DFT results

| Compound | Symmetry | System | Functional | Cell volume per atom [Å³ per atom] | expt. |
|---|---|---|---|---|---|
| trigonal HgZn3STe3 | P3m1, No. 156 | - | r2SCAN | 27.9 | - |
| rhombohedral Ga5N3P2 | R-3m, No. 166 | - | PET-OMAD-S (machine-learned potential) | 12.0 | - |
| La3ScO | Pm-3m | - | PET-OMAD-S (machine-learned potential) | 26.1 | - |
| tetragonal magnesium oxide | P42/mnm, No. 136 | uniaxially strained by -1% along [110] | BLYP+D3 | 12.9 | unstrained MgO (Fm-3m): volume 9.33 Å³/atom (diffraction) |
| monoclinic In2GaAlAs3P | Cm, No. 8 | (001) in-plane biaxial strain of -1% | r2SCAN+SOC | 24.5 | - |
| tetragonal ScZr2MgN | P4/mmm, No. 123 | (001) in-plane biaxial strain of +2.4% | rSCAN | 18.9 | - |
| tetragonal BeCN2 | I-4m2, No. 119 | under an applied pressure of 5 GPa | PET-OMat-S (machine-learned potential) | 9.2 | - |
| monoclinic CdHgSe2 | Cm, No. 8 | - | r2SCAN+SOC | 29.1 | - |
| cubic Sc3AlN4 | Pm-3m, No. 221 | under an applied pressure of 15 GPa | PBEsol | 9.9 | - |
| trigonal TaNbN | P31m, No. 157 | - | r2SCAN-L | 13.5 | - |
| VPd3 | Fmmm | - | r2SCAN | 14.5 | VPd3 (I4/mmm): volume 14.34 Å³/atom (diffraction) |
| Ag2InF5 | Immm | - | PET-MAD-S 1.6 (machine-learned potential) | 14.7 | - |
| cubic copper(I) tetracyanoborate | P-43m, No. 215 | (111) in-plane biaxial strain of +2.4% | r2SCAN | 15.8 | - |
| monoclinic Mg2OsRuO8 | P2, No. 3 | - | HSE06 | 10.8 | - |
| ZrTaCoSi2 | F222 | - | MACE-MPA-0 (machine-learned potential) | 15.8 | - |
| tetragonal tungsten trioxide | P-421m, No. 113 | (001) in-plane biaxial strain of +0.75% | HSE06 | 13.9 | unstrained WO3 (P21/c): volume 13.22 Å³/atom (diffraction) |